PET-OMat-S (machine-learned potential) gives Ge<sub>3</sub>Si<sub>3</sub>N<sub>8</sub> [C2] a bulk modulus B<sub>0</sub> of 216 GPa.
DFT (PBEsol) gives GaAlS<sub>3</sub> [Pmn2<sub>1</sub>] a volumetric mass density of 2.876 g/cc, a mean nearest-neighbor separation of 2.228 angstrom, a unit-cell parameter a of 3.661 angstrom, a b-axis length of 5.368 angstrom, a unit cell dimension c of 11.33 angstrom and a mean radius of the first coordination shell around the sulfur site of 2.276 angstrom.
DFT (LDA) gives CdSnS2 [P4/nmm] a DOS within ~0.2 eV of E<sub>F</sub> of 0.215 states/eV per atom.
MACE-MPA-0 (machine-learned potential) predicts that wurtzite aluminium nitride [P6<sub>3</sub>mc] (-1.5% (0001) biaxial strain) (remark: without LO-TO splitting) has an ω<sub>max</sub>(Γ) of 737 cm⁻¹. As measured, AlN (F-43m) has a highest zone-centre phonon of 646 cm⁻¹ (film, infrared spectroscopic ellipsometry).